Calculated properties

YTaO4 (yttrium orthotantalate) in Pmn21, #31, (1 0 0) surface plane, t_film = 8.9 Å; r²SCAN; calculated electronic band gap: 3.43 eV; vs observed: bulk YTaO4 (phase not stated): optical gap = 5.0 eV (luminescence excitation spectrum)
Cs3K2AuAs2 in R-3m; GGA-PBEsol; calculated Eg (direct): 1.339 eV
KTl2Br3 in C2/m, #12, Te substitutional on Br (TeBr) (site 2 of 2), substituted fraction x = 1/15; GGA-PBEsol; net μ_spin per cell: 1 μB; largest on-site spin moment: 0.331 μB
Sn2PbCdTe4 in Cmmm, #65; PET-OMAD-S (machine-learned potential); formation enthalpy: -0.31 eV/atom
La2Ni2GeAs in P-6m2, #187, In substitutional on Ge (InGe), substituted fraction x = 1/4; MS-PBEl (remark: doubtful: it includes the strain energy of another functional's geometry); substitution energy: 1.41 eV
Mg4La3Sc in P4/mmm, #123; r²SCAN; lattice parameter a: 3.839 angstrom; unit-cell parameter c: 15.89 angstrom
Cs2MgCdP2 in P-4m2, neutral P vacancy, 24-atom cell, from the pure elements; PBEsol+D3(BJ) (remark: doubtful: it includes the strain energy of another functional's geometry); formation enthalpy: 3.05 eV
FeCoNi3 in R3m, #160; MEAM (force field); volume: 11.2 Å³/atom
AgAl in Pmmn, #59, (0 0 1) surface plane, t_film = 14.2 Å; PET-OMat-S (machine-learned potential); E_surf: 1.12 J/m^2
La2Ta4SiGe3C2 in I4mm, #107; PET-MAD-S 1.6 (machine-learned potential); volume: 17.8 Å³/atom
Mn10Ge3Si3 in P-62m, #189, neutral Mn vacancy (VMn) (next to 3 Ge, 2 Mn and 3 Si), 32 atoms/cell; r²SCAN; average outward displacement of the defect's nearest neighbors: -0.057 angstrom; maximum host-atom displacement: 0.139 angstrom
Zn2STe in Cm, neutral S-on-Zn antisite (site 2 of 6), 36-atom cell, from the pure elements; PET-MAD-S 1.6 (machine-learned potential); formation enthalpy: 2.99 eV
NbMo5CN5 in Pm, #6; DFT-LDA; mean density of states in a window of roughly ±0.4 eV centred on EF: 0.439 states/eV per atom
anti-CdCl2-type dicesium oxide in R-3m, #166, (11-20) surface plane, t_film = 8.3 Å; PBE0@PBE; calculated Eg (direct): 2.803 eV; vs observed: bulk Cs2O (R-3m): smallest direct gap = 2.2 eV (powder, 4.2 K, optical absorption)
six-layer hexagonal barium ruthenium trioxide, Sr substitutional on Ba (SrBa) (site 1 of 2), substituted fraction x = 1/6; MACE-MPA-0 (machine-learned potential); substitution energy: 0.02 eV
Tl2ZrF6 in P-3m1, #164, Cd substitutional on Tl (CdTl), substituted fraction x = 1/6; HSE; substitution energy: 1.70 eV
Na2H6PtO6 in P-3, #147, 2D form, 1L; DFT-LDA; calculated Eg (direct): 3.067 eV
W3MoS2Se6 in P-6m2, #187, neutral Se vacancy (VSe) (site 2 of 3), relative to the pure elements, supercell of 36 atoms; GGA-PBEsol (remark: doubtful: it includes the strain energy of another functional's geometry); formation enthalpy: 3.09 eV
Y2Sc2Ge2N in I4/mmm, #139, (1 0 0) surface plane, t_film = 6.4 Å; GGA-PBEsol; mean density of states in a window of roughly ±0.2 eV centred on EF: 0.822 states/eV per atom
Au6In2Sn in C2/m, (100) surface, 6.5 Å film; GGA-PBEsol; mean density of states in a window of roughly ±0.2 eV centred on EF: 0.407 states/eV per atom
InSnSb2 in R-3m, #166, Ga substitutional on In (GaIn), substituted fraction x = 1/7; WC (remark: doubtful: it includes the strain energy of another functional's geometry); substitution energy: 0.15 eV
SiSbTe3 in R-3, #148; r²SCAN+D3(BJ); formation enthalpy: -0.13 eV/atom
YCuAl in P31m, #157, Pb substitutional on Al (PbAl), substituted fraction x = 1/9; TM; mean density of states in a window of roughly ±0.4 eV centred on EF: 0.548 states/eV per atom
ZrTeS4, 2D form; r²SCAN; ionization potential: 6.23 eV
SrCaAg in C2/m, #12, (1 1 0) surface plane, t_film = 12.1 Å; GGA-PBEsol; work function Φ: 2.57 eV
alpha-gallium sesquioxide, Ni substitutional on Ga (NiGa), substituted fraction x = 1/28; r²SCAN; net μ_spin per cell: 3 μB; largest on-site spin moment: 2.025 μB
Tl5Cl3Br2 in C2/m, #12; GGA-PBEsol; lowest zone-center optical phonon frequency (negative if imaginary): 20.37 cm-1
ε-tantalum(III) nitride in P-62m, #189, Co substitutional on Ta (CoTa) (6-fold site), substituted fraction x = 1/18; r²SCAN+rVV10+SOC; mean density of states in a window of roughly ±0.4 eV centred on EF: 0.150 states/eV per atom
MgLaIrGe2, (100) film, about 12 Å thick, with Sc for the outermost La; GGA-PBEsol; work function Φ: 3.93 eV
HgZn2SSe2 in I-4m2, #119, (1 0 0) surface plane, t_film = 6.0 Å; TASK; ionization potential: 5.60 eV
Au5Ag6Zn in Immm, #71, (0 0 1) surface plane, t_film = 18.1 Å; r²SCAN+D4 (remark: doubtful: it includes the strain energy of another functional's geometry); E_surf: 1.26 J/m^2
δ-titanium(II) hydride in Fm-3m, #225; r²SCAN (remark: doubtful: the average over energy may be far from the value at the Fermi level itself, and can even change the other way); mean density of states in a window of roughly ±0.2 eV centred on EF: 0.556 states/eV per atom